First-principles data

According to mBEEF, Pd2B (palladium boride) in Pnnm has a mean atomic volume of 13 A^3/atom. Experiment gives it a volume of 12.47 Å³/atom (diffraction). According to OFR2, CoNiIr4Si4 (cobalt nickel iridium silicide) in P-3m1 ((2+2) SL) has a density of states within about 0.4 eV of the Fermi energy of 0.355 states/eV per atom. At the LDA level, Sr2FeRuO6 (strontium iron ruthenium oxide) in Fm-3m shows a density of states within about 0.4 eV of the Fermi energy of 0.578 states/eV per atom, a spin polarisation of the electronic states near the Fermi level of 38.63 % and a largest single-site spin moment (m_max) of 3.491 μ_B. At the PET-OMat-S (machine-learned potential) level, Zn2Si (zinc silicide) in Fm-3m shows a heat of formation of 0.1 eV per atom. According to r²SCAN, SrMg2AsP in Cmmm ((1+1) SL) (remark: doubtful) has a directionally averaged hole effective mass (harmonic mean) of 0.507 m₀. According to LDA+U, Cs2MnCdBr6 in P-6m2 (2 + 2 superlattice) (remark: not the ground state) has a bulk modulus K of 21 GPa. According to HSEsol, CoNiSi2 (cobalt nickel silicide) in P21/m ((1+1) SL) has a density of states within about 0.4 eV of the Fermi energy of 0.186 states/eV per atom. At the HSE06 level, intermetallic V2IrRh in Cmmm ((1+1) SL) shows a calculated E_g of 0.0 eV. According to LDA, In4AlBP2Bi4 in C222 (1 + 1 superlattice) has a mean atomic volume of 29 A^3/atom. According to PBEsol, intermetallic MnCo3Ga4 in P4/mmm has a density of states within about 0.4 eV of the Fermi energy of 0.533 states/eV per atom, a spin polarisation of the electronic states near the Fermi level of -4.53 %, a largest single-site spin moment (m_max) of 2.371 μ_B, a MAE (positive for easy axis) of 0.059 meV atom⁻¹, a magnetocrystalline anisotropy energy density (positive for an easy axis) of 0.797 MJ/m³ and an atomic orbital magnetic moment (most magnetic element) of 0.026 μ_B. According to SevenNet-0 (machine-learned potential), intermetallic Cr2FeGa in Immm has a heat of formation of -0.1 eV per atom. According to PBEsol, wolframite-type MnMoO4 in P2/c has a largest single-site spin moment (m_max) of 3.724 μ_B. According to vdW-DF-cx, BaCu3Si (barium copper silicide) in P4/nmm has a density of states within about 0.4 eV of the Fermi energy of 0.474 states/eV per atom. At the vdW-DF2 level, intermetallic MnCo in Cmcm shows a density of states within about 0.4 eV of the Fermi energy of 1.261 states/eV per atom. According to PET-OMat-S (machine-learned potential), Y6ZnCdN2 in P4/mmm (1 + 1 superlattice) has a bulk modulus K of 70 GPa. At the HSE06 level, ordered Ba0.5Sr0.5O2 in P-1 ((2+2) SL) shows a heat of formation of -2.0 eV per atom. According to OFR2, A15 Mo3Si in Pm-3n (remark: doubtful: the k-mesh, or the interpolation on it, may be too coarse) has a density of states within about 0.4 eV of the Fermi energy of 0.486 states/eV per atom. According to SevenNet-0 (machine-learned potential), WPt in Pmma has a Voigt–Reuss–Hill shear modulus of 49.03 GPa, an E_Hill of 139.9 GPa, a VRH Poisson's ratio of 0.427, a longitudinal wave velocity of the polycrystalline aggregate of 4.375 km/s, a transverse sound velocity v_t of the polycrystalline aggregate of 1.560 km/s and an elastic-constant Debye temperature T_D of 211.2 K. According to PBEsol+DMFT, ordered TiFeNiGa0.5Al0.5 in P-4m2 has a maximum long-time d-shell magnetic moment in the paramagnetic phase of 0.520 μ_B, a largest unscreened (instantaneous) d-shell local moment of 1.731 μ_B and a ratio of the quasiparticle effective mass to the band mass of 1.612. At the r²SCAN level, full-Heusler VRu2Si (remark: not the ground state; doubtful: two programs disagree under PBEsol) shows an absorption index k at 193 nm of 2.650. At the PBEsol level, ordered Li0.5Na0.5NbSe3 in Amm2 shows an effective mass of electrons of 0.59 m₀. According to HSE06, Ag8InSbBi2 in P-4m2 ((2+2) SL) has a calculated E_g of 0.0 eV. At the r²SCAN level, Mg2Zn2Cd2S4TeSe in Cm ((1+1) SL) shows a heat of formation of -1.0 eV per atom. At the PET-OMat-S (machine-learned potential) level, Sr4BiSbBr2 in P2/m (1 + 1 superlattice) shows a mean atomic volume of 38 A^3/atom. At the PBEsol level, intermetallic MgHf2 in R-3m shows an elastic stiffness coefficient c33 of 161.6 GPa, an elastic stiffness coefficient c44 of 49.24 GPa, an ω_max(Γ) of the simulation cell of 240.7 1/cm, a VRH Poisson's ratio of 0.229, a longitudinal wave velocity of the polycrystalline aggregate of 3.987 km/s and a transverse sound velocity v_t of the polycrystalline aggregate of 2.364 km/s. According to r²SCAN, chalcopyrite CuInSe2 in I-42d has a cell parameter a of 5.805 Å, a c-axis length of 11.67 Å, a ρ of 5.679 g/cm^3, an average nearest-neighbor distance of 2.473 Å and a mean bond length at the In site for 4-fold coordination of 2.621 Å. When it is measured, a = 5.794, c = 11.554 Å (diffraction) and the density is 5.65 g/cm³ (chalcopyrite). At the vdW-DF2 level, 3R-copper indium oxide (remark: doubtful: it includes the strain energy of another functional's geometry) shows a heat of formation of -1.3 eV per atom. At the r2SCAN+rVV10 level, ordered Ba0.5Sr0.5NiZnSiGe in C222 ((1+1) SL) shows a density of states within about 0.4 eV of the Fermi energy of 0.356 states/eV per atom. According to LDA, intermetallic NbNiPd in Pmmm ((1+1) SL) has a mean atomic volume of 14 A^3/atom. At the r²SCAN level, intermetallic Au3Sn in Imm2 shows a heat of formation of 0.0 eV per atom. At the r²SCAN level, NiAs-type AuSn shows a mean atomic volume of 23 A^3/atom. When AuSn (P63/mmc) is measured, the volume is 22.35 Å³/atom (diffraction). At the PBEsol level, intermetallic Ca4CdSnPb in R-3m ((2+2) SL) shows a density of states within about 0.4 eV of the Fermi energy of 0.280 states/eV per atom.